Simulation summary

DFT-PBEsol gives the (100) surface of Pt4Ni5 in I4/mmm (7.8 Å film) a density of states within about 0.2 eV of the Fermi level of 1.659 states/eV per atom, a spin polarisation near the Fermi level of -60.64 % and a largest spin moment on one atom of 0.878 μB.

SCAN+rVV10 predicts that the (001) surface of MoIr2 in I41/amd (11.5 Å film) has a density of states within about 0.2 eV of the Fermi level of 0.759 states/eV per atom.

PBEsol+DMFT gives Mn2Pd7Sn3 in I4/mmm, No. 139 a largest lasting moment of a d shell in the paramagnet of 3.985 μB and a largest instantaneous moment of a d shell of 4.065 μB.

SevenNet-0 (machine-learned potential) gives a neutral Al vacancy (site 1 of 2) in ScAl3N4 in Amm2 (64-atom cell, from the pure elements) a formation energy of 7.9 eV.

HISS gives Zr3CuAl3Ge2 in P-62m, No. 189 a density of states within about 0.4 eV of the Fermi level of 0.240 states/eV per atom.

DFT-PBEsol gives the Ru3Ir3Co(11-20) surface in R3m, No. 160 (thickness t = 5.3 Å) a calculated band gap of 0.0 eV.

DFT (LDA) gives the Cr2Co(101) surface in I4/mmm, No. 139 (thickness t = 9.4 Å) a density of states within about 0.2 eV of the Fermi level of 1.298 states/eV per atom.

rev-vdW-DF2 predicts that Zn substituting for Sn in CaPd2Sn in P63/mmc (1 in 8) (remark: doubtful: it includes the strain energy of another functional's geometry) has a substitution energy of 0.2 eV.

DFT-PBEsol predicts that YScSe2 in P-3m1, No. 164 has a volume of 22 Å³/atom.

r²SCAN+rVV10 predicts that the HfTa2Mn3(110) surface in P4/mmm, No. 123 (thickness t = 6.5 Å) (remark: doubtful: it includes the strain energy of another functional's geometry) has a surface energy of 2.8 J/m2.

DFT-PBEsol predicts that a neutral vacancy on the Pt sublattice (4-fold site) in Sr2IrPt3Al4 in P-4m2, No. 115 (30-atom host supercell) has a density of states within about 0.4 eV of the Fermi level of 0.471 states/eV per atom.

r²SCAN+D3(BJ) predicts that MgBe7C4 in P-43m, No. 215 has a hole mass (harmonic mean over directions) of 0.342 m_e and an energy of mixing from Mg2C and Be2C in the Fm-3m structure of 169.8 meV/atom.

MACE-MPA-0 (machine-learned potential) predicts that LuNbO4 in C2/m, No. 12 has a formation energy of -3.3 eV/atom.

PET-OMAD-S (machine-learned potential) predicts that a neutral Cu-on-Ga antisite defect in Cu9ZnGa2 in P4/mmm, No. 123 (48-atom cell, μi = μi(pure element)) has a formation energy of 0.5 eV.

DFT-PBEsol predicts that SrCuMnSe3 in Cmcm has a net magnetic moment of 0.7 μB/atom.

DFT-HSE06 predicts that a neutral vacancy on the Ag sublattice (site 2 of 2) in MgAg6Bi in P-6m2, No. 187 (24-atom cell, μi = μi(pure element)) (remark: doubtful: it includes the strain energy of another functional's geometry) has a formation energy of 0.4 eV.

DFT-HSE06 predicts that P substituting for Bi in Y4GeBiSe2 in P2/m (1 in 4) has a density of states within about 0.4 eV of the Fermi level of 0.227 states/eV per atom.

DFT-PBEsol predicts that CoPt5 in Amm2, No. 38 has a density of states within about 0.4 eV of the Fermi level of 1.382 states/eV per atom, a spin polarisation near the Fermi level of -32.70 % and a largest spin moment on one atom of 2.135 μB.

rVV10 predicts that an ultrathin sheet of Zr2TiTe6 in C2/m, No. 12 (1 monolayer) has a formation energy of -0.6 eV/atom.

DFT-r2SCAN gives Rh2Ir3Pt3 in C222, No. 21 a transverse speed of sound in a polycrystal of 2.820 km/s and an elastic Debye temperature of 384.4 K.

r²SCAN+SOC gives a neutral vacancy on the Ge sublattice (site 1 of 3) in Sn3Ge3Si8 in R3m, No. 160 (42-atom cell, μi = μi(pure element)) (remark: doubtful: it includes the strain energy of another functional's geometry) a formation energy of 3.8 eV.

DFT-PBEsol predicts that TiCoAl in P63/mmc, No. 194 has a bulk modulus of 163 GPa.

DFT-HSE06 predicts that the (11-20) surface of NaLiBe2As2 in P-3m1 (5.7 Å film) has a surface energy of 0.8 J/m2.

DFT-r2SCAN predicts that a Ta atom occupying a W lattice site (site 2 of 3) in W3Se2Te4 in P3m1, No. 156 (site fraction 1/12) (remark: doubtful) has a net spin moment of the cell of 0.333 μB and a largest spin moment on one atom of 0.040 μB.

AM05 predicts that a neutral P interstitial in ordered Hf0.25Zr0.75P in P3m1, No. 156 (32-atom host supercell) has a density of states within about 0.4 eV of the Fermi level of 0.420 states/eV per atom.

DFT-HSE06 predicts that Nb8CuNi3Al12 in R-3m, No. 166 has a density of states within about 0.4 eV of the Fermi level of 0.353 states/eV per atom.

MACE-MPA-0 (machine-learned potential) gives MoO2 in Fm-3m a volume of 11 Å³/atom. In the lab, MoO2 (P21/c) shows a volume of 10.83 Å³/atom (diffraction).

HISS predicts that a neutral Al vacancy (next to 10 Al and 2 Ni) in NiAl8 in I4/mmm (27-atom cell) (remark: doubtful) has a density of states within about 0.4 eV of the Fermi level of 0.368 states/eV per atom.

DFT-r2SCAN predicts that RuCu3Al4 in P4/mmm, No. 123 has a lattice constant a of 4.166 Å and a lattice constant c of 5.979 Å.

vdW-DF3-opt2 gives Pd2Ni12Ge7 in P-6, No. 174 a density of states within about 0.4 eV of the Fermi level of 0.437 states/eV per atom.

DFT-PBEsol predicts that YScPd in Pnma, No. 62 has a density of states within about 0.4 eV of the Fermi level of 1.071 states/eV per atom, a shear modulus (Hill average) of 23.34 GPa, a Young's modulus (Hill average) of 63.78 GPa, a Poisson's ratio (Hill average) of 0.366, a longitudinal speed of sound in a polycrystal of 4.284 km/s and a transverse speed of sound in a polycrystal of 1.967 km/s.

DFT-PBEsol gives a neutral Si vacancy (site 3 of 6) in Si8C7Ge in Pmm2 (64-atom cell) a density of states within about 0.4 eV of the Fermi level of 0.137 states/eV per atom.